Computed values

At the SCAN level, C15 Co$_2$Nb (space group Fd-3m) (biaxially strained by +3% in the (001) plane, cell otherwise fixed) shows a mean density of states in a window of roughly ±0.2 eV centred on E$_F$ of 1.592 states/eV per atom.
At the PET-OMat-S (machine-learned potential) level, CaSrNI (space group P-6m2) shows a lowest optical-branch frequency at the BZ center (negative for an imaginary mode) of 44.51 cm-1, an average lattice thermal conductivity at 300 K of 2.237 W m⁻¹ K⁻¹, a κ$_{ph}$(300 K) perpendicular to the c axis of 2.703 W m⁻¹ K⁻¹, a c-axis lattice thermal conductivity at 300 K of 1.304 W m⁻¹ K⁻¹ and a directionally averaged lattice thermal conductivity at 300 K without isotope scattering of 2.239 W m⁻¹ K⁻¹.
At the r²SCAN+SOC level, W2Ru3Al3 (space group Amm2) shows an average volume per atom of 14.4 Å³/atom.
According to r²SCAN, Na$_2$Cs$_4$PAs (space group P-6m2) has an average volume per atom of 39.9 Å³/atom.
At the GGA-PBEsol level, Al$_2$InNAs$_2$ (space group Cm) shows a compression modulus of 86 GPa.
According to GGA-PBEsol, HfTiCAs (space group P6$_3$mc) has a compression modulus of 179 GPa.
At the r²SCAN level, MgGeZn$_3$O$_5$ (space group Imm2) (with the lattice vectors of MgCdZn$_3$O$_5$) shows a calculated energy band gap of 0.23 eV.
According to GGA-PBEsol, La3LuS4 (space group Cmmm) has a compression modulus of 94 GPa.
At the GGA-PBEsol level, Pb4MgSe5 (space group R-3m) shows an average volume per atom of 26.8 Å³/atom.
According to mBEEF, AlN (space group F-43m) (-1.5% biaxial strain in the (001) plane) has an average volume per atom of 10.2 Å³/atom. Experimentally, unstrained AlN (P63mc) has a volume of 10.43 Å³/atom (diffraction).
At the SevenNet-0 (machine-learned potential) level, Si$_7$C (space group Cm) shows a lowest optical-branch frequency at the BZ center (negative for an imaginary mode) of 116.4 cm-1.
At the LDA level, Zn$_2$HgSSe$_2$ (space group Imm2) shows a calculated energy band gap of 0.17 eV.